Simulation summary

1T-titanium disulphide (#164), zinc replacing titanium (ZnTi), 1 out of 9
functional: vdW-DF-cx
remark: doubtful: it includes the strain energy of another functional's geometry
substitution energy: 4.4 eV

tetragonal Nb3Si2 (#127), (101) slab, slab thickness = 10.8 Å
functional: GGA-PBEsol
near-Fermi-level density of states (DOS, window half-width ≈ 0.2 eV): 0.599 states/eV per atom

tetragonal MnIrPtGa (#119), gold replacing iridium (AuIr), 1 out of 8
functional: PET-OMat-S (machine-learned potential)
substitution energy: 0.5 eV

mitrofanovite Pt3Te4, selenium replacing tellurium (SeTe) (site 1 of 2), 1 out of 16
functional: GGA-PBEsol
near-Fermi-level density of states (DOS, window half-width ≈ 0.4 eV): 0.333 states/eV per atom

orthorhombic Ta2NbP (#63), (010) slab, slab thickness = 9.6 Å
functional: PET-OMAD-S (machine-learned potential)
surface formation energy: 2.5 J/m²

Ni2SnAs (Pmmn), Cd substituting for Sn, 1 in 8
functional: optB88-vdW
near-Fermi-level density of states (DOS, window half-width ≈ 0.4 eV): 0.536 states/eV per atom

orthorhombic In3Ga2Al3As8 (#16), neutral indium vacancy (VIn) (site 2 of 3), 32-atom cell, chemical potentials of the pure elements
functional: LDA
remark: doubtful: it includes the strain energy of another functional's geometry
defect formation enthalpy ΔHf: 3.6 eV

monoclinic CaCu8Zn4 (#12), mercury replacing zinc (HgZn), 1 out of 8
functional: GGA-PBEsol
substitution energy: 0.7 eV

Pb4Cd2SnTe7 (Cm), Ga substituting for Pb (site 2 of 4), 1 in 12
functional: MACE-MPA-0 (machine-learned potential)
substitution energy: 0.6 eV

hexagonal Nb2RuAl3 (#194), (10-10) slab, slab thickness = 8.9 Å
functional: MGGAC
near-Fermi-level density of states (DOS, window half-width ≈ 0.2 eV): 0.573 states/eV per atom

hexagonal VGe2 (vanadium digermanide) (#180)
functional: HSE06
near-Fermi-level density of states (DOS, window half-width ≈ 0.2 eV): 0.441 states/eV per atom

monoclinic SiGeS2Se2 (#4)
functional: r2SCAN+D3(BJ)
E_mix (ref. SiSSe and GeSSe, both P21/c): -0.260 meV atom⁻¹

orthorhombic CuBSSe (#24)
functional: HSE03+SOC
ΘD (elastic): 448.3 K

hexagonal SrCuZn (#189)
functional: HSE12s
near-Fermi-level density of states (DOS, window half-width ≈ 0.4 eV): 0.510 states/eV per atom

monoclinic Sn3O4 (tritin tetraoxide) (#14)
functional: HSE06+D3(BJ)
calculated largest gap near EF: 2.524 eV
calculated HOMO-LUMO energy gap ΔEHL: 2.524 eV
expt.: Sn3O4 (P21/c): band gap 2.61 eV (nanostructure, diffuse reflectance)

monoclinic YSc5AlN7 (#8), neutral scandium vacancy (VSc) (site 3 of 5), 42-atom cell, chemical potentials of the pure elements
functional: MACE-MPA-0 (machine-learned potential)
defect formation enthalpy ΔHf: 7.5 eV

monoclinic SrWF5 (#15), molybdenum replacing tungsten (MoW), 1 out of 4
functional: r²SCAN
unit-cell edge length a: 9.652 Å
unit-cell edge length b: 6.996 Å
c-axis lattice parameter: 7.986 Å
mean distance between the dopant and its 6 nearest neighbours: 2.060 Å
relative change in mean atomic volume: 3.554 %

CaZn (R-3m)
functional: TM
calculated E_gap: 0.0 eV

monoclinic Cs2GeSeTe (#11)
functional: MGGAC
hole conductivity effective mass (directional harmonic mean): 0.587 m0

Ni3Sn-type La3Al (#194), (0001) slab, slab thickness = 13.4 Å
functional: SevenNet-0 (machine-learned potential)
surface formation energy: 0.5 J/m²

rhombohedral Sr2PdAl (#160), (11-20) slab, slab thickness = 17.4 Å
functional: r2SCAN+SOC
work function Φ: 2.9 eV

tetragonal PrAgSb2 (#129)
functional: optB86b-vdW+U+SOC
near-Fermi-level density of states (DOS, window half-width ≈ 0.2 eV): 0.279 states/eV per atom
largest atomic spin magnetic moment: 1.889 Bohr magnetons
largest absolute orbital contribution to an atom's magnetic moment: 1.336 Bohr magnetons
expt.: ordered moment 2.95 μB (for Pr, give or take 0.1, at 1.4 K, by neutron diffraction, on a powder)

ZrRhAl5 (P4/mmm), neutral Rh interstitial, 28-atom cell, from the pure elements
functional: LDA
remark: doubtful: it includes the strain energy of another functional's geometry
defect formation enthalpy ΔHf: -1.6 eV

V2W, (10-10) film, about 11 Å thick ({211} on the underlying cubic axes)
functional: HSE06
near-Fermi-level density of states (DOS, window half-width ≈ 0.2 eV): 0.796 states/eV per atom